compound	space group	system	functional	V/N [Å^3/atom]	measured
Sc2Ge2Te5	P-3m1	+4.5% biaxial strain in the (0001) plane	rev-vdW-DF2	30.1	-
rhombohedral GeBiSbTe4	R-3m, No. 166	at 4 GPa	rVV10	30.5	-
CoAuTl2Al2	R-3m	-	DFT-r2SCAN	21.0	-
cubic Ni3Al	Fm-3m, No. 225	-	DFT (LDA)	10.6	-
rhombohedral Y2Hf3C4P	R3m, No. 160	-	DFT-PBEsol	14.5	-
PtNiAs	P4/nmm	-	DFT-PBEsol	14.0	-
orthorhombic TiCoPt2Al2	Amm2, No. 38	-	DFT-PBE	14.3	-
HgTe	Pm-3m	-	DFT-PBE	27.6	HgTe (F-43m): volume 33.85 Å³/atom (diffraction)
trigonal TiSiO4	P-3m1, No. 164	at 2 GPa	DFT-PBE	20.2	-
trigonal Cu2Fe2Nb2O9	P-3c1, No. 165	-	PBE+U	11.4	-
DyNbS4	I-4m2	at 3 GPa	DFT-PBEsol	21.9	-
Sc2In3Ga3O12	R3	-	MACE-MPA-0 (machine-learned potential)	11.7	-
NiCu7	Fm-3m	-1% biaxial strain in the (001) plane	GFN1-xTB (tight binding)	13.6	-
trigonal Ga4PAs3	P3m1, No. 156	-	PET-OMat-S (machine-learned potential)	23.0	-
cubic SnO	Fm-3m, No. 225	-	CHGNet 0.3.0 (machine-learned potential)	16.8	SnO (P4/nmm): volume 17.46 Å³/atom (diffraction)
C40 NbSi2	P6222, No. 180	-	PET-MAD-S 1.6 (machine-learned potential)	14.5	volume 14.60 Å³/atom (diffraction)